Calculated properties

We ran r²SCAN on WO3 (P-421m) (remark: doubtful: it includes the strain energy of another functional's geometry) and found that its formation enthalpy is -2.30 eV/atom. When WO3 (P21/c) is measured, the formation enthalpy is -2.1773 eV/atom (298 K).

When AlB₃P₄ (P-6m2, No. 187) is calculated with LDA, the formation enthalpy is 0.43 eV/atom.

We ran PBE on HfO2 (Pca21) (remark: doubtful: it includes the strain energy of another functional's geometry) and found that its formation enthalpy is -3.60 eV/atom. Measurements on HfO2 (monoclinic, P21/c) find a formation enthalpy of -1113 kJ/mol (298 K).

When tetragonal PbTiO3 (P4mm) is calculated with PW91 (remark: doubtful: it relaxed to a cell whose proportions differ from the given one's by over 8%), the formation enthalpy is -2.43 eV/atom. Measurements on it find a formation enthalpy of -1191 kJ/mol (single crystal, 298 K, Knudsen effusion mass spectrometry with DSC heat capacities).

We ran SevenNet-0 (machine-learned potential) on InScGaAlO6 (R3) and found that its formation enthalpy is -2.48 eV/atom.

We ran LDA on AsB₄Ga₂N₅ (P3m1, No. 156) (remark: doubtful: it includes the strain energy of another functional's geometry) and found that its formation enthalpy is -0.70 eV/atom.

When CuInSn₂ (Pmma, No. 51) is calculated with PBEsol, the formation enthalpy is 0.06 eV/atom.

When In₂S₂Te (I4₁md, No. 109) is calculated with TPSS, the formation enthalpy is -0.48 eV/atom.

We ran PBE on CoPTi (Pnma, No. 62) and found that its formation enthalpy is -1.16 eV/atom.

When BaSn (Cmcm, No. 63) is calculated with PBEsol, the formation enthalpy is -0.74 eV/atom.

We ran PW91 on strontium magnesium tetrafluoride (Cmc2₁, No. 36) (remark: doubtful: it includes the strain energy of another functional's geometry) and found that its formation enthalpy is -3.80 eV/atom.

We ran PBEsol+D3(BJ) on AsGa₄PSb₂ (Pm, No. 6) (remark: doubtful: it includes the strain energy of another functional's geometry) and found that its formation enthalpy is -0.14 eV/atom.